1. AlWV [I4mm]: HSE calculated band gap E_g 0.00 eV
2. BiSbTe2Br2 [Pm]: HSE06+D3 (remark: without LO-TO splitting) highest-frequency Γ mode without LO–TO splitting 183 cm^-1
3. RbAgF2 [R-3m]: GGA-PBEsol G_H 3.24 GPa, polycrystalline Young's modulus (Hill) 9.17 GPa, single-crystal elastic constant C11 17.57 GPa, single-crystal elastic constant C12 12.03 GPa, single-crystal elastic constant C13 21.49 GPa
4. AgCs5Cl4 [I4/mmm], uniaxial [001] strain of +0.8%: HSE min. optical phonon freq. at Γ (imag. as negative) 16.73 cm^-1
5. Y4GaN5 [Imm2]: M06-SX calculated band gap E_g 2.65 eV
6. La3In2Ga [P-3m1]: r²SCAN (remark: without LO-TO splitting) highest-frequency Γ mode without LO–TO splitting 142 cm^-1
7. HgZn3S4 [Amm2]: PET-OMAD-S (machine-learned potential) highest Γ-point phonon frequency of the simulation cell 342.1 cm^-1, mixing energy relative to ZnS and HgS in the P42/mnm structure 21.45 meV atom⁻¹
8. AgTi2B2 [Cmmm]: HSE calculated band gap E_g 0.00 eV
9. LiY2Mg [P4mm]: HSE calculated band gap E_g 0.00 eV
10. SbS2 [C2/m], +0.5% biaxial strain in the (001) plane: rVV10 volume per atom 24.5 Å³/atom
11. scheelite-type BaMoO4 [I41/a]: HSE06@PBE calculated band gap E_g 5.89 eV [experiment: optical gap 4.3 eV (scheelite, powder, solid-state synthesis at 900 C, crystallite size 154 nm, UV-Vis absorption)]
12. PtS (platinum(II) sulfide) [P4_2/mmc], -1.6% biaxial strain parallel to (110): r²SCAN (remark: without LO-TO splitting) highest-frequency Γ mode without LO–TO splitting 486 cm^-1
13. Ir3Pt3GeSi2 [P-62m]: GGA-PBEsol volume per atom 14.4 Å³/atom
14. Cd4SeTe3 [P3m1]: Stillinger-Weber (force field) volume per atom 32.3 Å³/atom
15. TlRbCs2Cl4 [I4/mmm], uniaxial [001] strain of -2%: HSE min. optical phonon freq. at Γ (imag. as negative) -52.10 cm^-1
16. Te (tellurium) [P3_121], under 1 GPa pressure: DFT-LDA volume per atom 30.4 Å³/atom [experiment: Te (P3121) at ambient pressure: volume 34.00 Å³/atom (diffraction)]